Calculated properties

* MgSiO3 post-perovskite [Cmcm]: GW (G0W0@r2SCAN) calculated widest gap near the Fermi level 7.872 eV, calculated gap between filled and empty levels 7.872 eV [measured: MgSiO3 (enstatite, Pbca): band gap 8.8 eV (300 K, normal-incidence specular reflectance)]
* CsCrVCl6 [P312], (11-20) surface, 6.2 Å film: GGA-PBEsol electron affinity 4.78 eV
* B20 iron monosilicide: MN15 calculated widest gap near the Fermi level 3.050 eV, calculated gap between filled and empty levels 3.050 eV [measured: band gap 0.06 eV (electrical transport)]
* tetragonal Ga2In3P4As [I-4m2, tetragonal], point defect Cd_In (next to 2 As and 2 P), 1 out of 9: BEEF-vdW (remark: doubtful: it includes the strain energy of another functional's geometry) substitution energy 0.81 eV
* tetragonal Ti-Ru-Ni-Al compound Ti2Ru3Ni2Al3 [P4mm, tetragonal], point defect Pt_Ni (next to 4 Al, 4 Ni, 2 Ru and 4 Ti), 1 out of 8: r²SCAN lattice constant a 3.034 Å, lattice constant c 14.55 Å, mean distance from the doped site to its 14 nearest neighbours 2.791 Å, change in volume per atom 0.884 %
* wolframite-type magnesium wolframate [P2/c, monoclinic], point defect Zr_W, 1 out of 4: r²SCAN net spin moment of the cell 2 μB, largest spin moment on one atom 0.711 μB
* tetragonal La8GeSe7 [I4/mmm, tetragonal]: r²SCAN lattice constant a 8.675 Å, lattice constant c 12.27 Å
* rhombohedral BaTiO3 [R3m]: HSE06 calculated widest gap near the Fermi level 3.744 eV, calculated gap between filled and empty levels 3.744 eV [measured: BaTiO3 (P4mm): band gap 3.3 eV (n-type)]
* monoclinic ThBaP2O8 [C2/c, monoclinic], point defect V_Th[0], 48-atom host supercell: PBEsol+SOC net spin moment of the cell 3.94 μB, largest spin moment on one atom 0.424 μB, largest orbital moment on one atom, in size 0.008 μB
* orthorhombic Y-Co-Ga compound Y2Co2Ga [Cmmm, orthorhombic], (100) surface plane, 7.4 Å thick film: r²SCAN (remark: doubtful) work function 3.41 eV
* Co2AuS4 [I41/amd], neutral Co vacancy, 28-atom cell, from the pure elements: SevenNet-l3i5 (machine-learned potential) formation energy 2.77 eV
* orthorhombic Pb2SeTe [Pmm2, orthorhombic]: r2SCAN+rVV10+SOC volume 31.9 Å³/atom
* Ba2Ca3Ag2 [C2/m], (110) surface, 12.6 Å film: r2SCAN+SOC calculated band gap 0.00 eV
* tetragonal InGa3N4 (indium gallium nitride) [P-4m2, tetragonal], point defect C_N (next to 2 Ga and 2 In), 1 out of 16: r²SCAN lattice constant a 3.251 Å, lattice constant c 9.389 Å, mean distance from the doped site to its 4 nearest neighbours 2.066 Å, change in volume per atom 0.577 %
* orthorhombic Au-Ag-Al compound Au8Ag3Al2 [Cmmm, orthorhombic], (010) surface plane, 22.4 Å thick film: r2SCAN+SOC density of states within about 0.2 eV of the Fermi level 0.286 states/eV per atom
* tetragonal Y2RhAl4Ge2 (yttrium rhodium aluminum germanide) [I4/mmm, tetragonal], (101) surface plane, 8.1 Å thick film: r²SCAN calculated band gap 0.00 eV
* GeSi6C6Sn [Cm], neutral Si vacancy (site 4 of 6), 42-atom cell: GGA-PBEsol density of states within about 0.4 eV of the Fermi level 0.187 states/eV per atom
* Hf3RuZn2 [P4/mmm], (110) surface, 9.1 Å film: r²SCAN work function 4.34 eV
* Y2CI2 [P-3m1]: r2SCAN+D3(BJ) calculated smallest direct gap 1.175 eV
* rhombohedral Zr2C (dizirconium carbide) [R-3m, rhombohedral], (11-20) surface plane, 8.3 Å thick film: r²SCAN surface energy 2.55 J/m2
* Ru5Pt7 [Cm]: r2SCAN+SOC density of states within about 0.4 eV of the Fermi level 0.991 states/eV per atom
* tetragonal Mo-Rh-Zn compound MoRh3Zn2 [P4/mmm, tetragonal], (110) surface plane, 6.0 Å thick film: GGA-PBEsol surface energy 2.41 J/m2
* cubic Ti-Sn compound Ti3Sn [Pm-3m, cubic], point defect Mg_Ti, 1 out of 24: r²SCAN substitution energy 0.39 eV
* tetragonal Zr-Pt-In compound ZrPtIn5 [P4/mmm, tetragonal], point defect Fe_Pt, 1 out of 4: GGA-PBEsol density of states within about 0.4 eV of the Fermi level 0.483 states/eV per atom, spin polarisation near the Fermi level -2.57 %, largest spin moment on one atom 0.475 μB
* Ca2PtPd [Fm-3m], (110) surface, 9.7 Å film: LDA (remark: doubtful) density of states within about 0.2 eV of the Fermi level 0.351 states/eV per atom
* monoclinic Mg2MnCl6 (magnesium manganese chloride) [C2/m, monoclinic], atomically thin sheet, 1-layer-thick film: r2SCAN+rVV10 formation energy -2.00 eV/atom
* monoclinic Bi2AgO3F [P21/m, monoclinic], (010) surface plane, 8.9 Å thick film: GGA-PBEsol surface energy 0.43 J/m2
* BaSrPtGe [R3m], Al substituting for Ge, 1 in 7: mBEEF density of states within about 0.4 eV of the Fermi level 0.726 states/eV per atom
* monoclinic Pt-Ag compound Pt7Ag5 [Cm, monoclinic], point defect Zn_Pt (site 5 of 7), 1 out of 21: HSE06 density of states within about 0.4 eV of the Fermi level 0.568 states/eV per atom
* hexagonal Au-Cu compound Au5Cu [P-62m, hexagonal], (10-10) surface plane, 8.5 Å thick film: optB88-vdW (remark: doubtful) density of states within about 0.2 eV of the Fermi level 0.306 states/eV per atom
* rhombohedral Mg4Ta3MnN8 (magnesium tantalum manganese nitride) [R-3m, rhombohedral], point defect F_N (next to 3 Mg and 3 Ta), 1 out of 16: r²SCAN lattice constant a 6.149 Å, lattice constant c 15.32 Å, mean distance from the doped site to its 6 nearest neighbours 2.330 Å, change in volume per atom 0.602 %
* Cu2RhSe4 [P2/m], neutral Se vacancy (next to 2 Cu, 1 Rh and 1 Se), 28-atom cell, from the pure elements: GGA-PBEsol formation energy 2.25 eV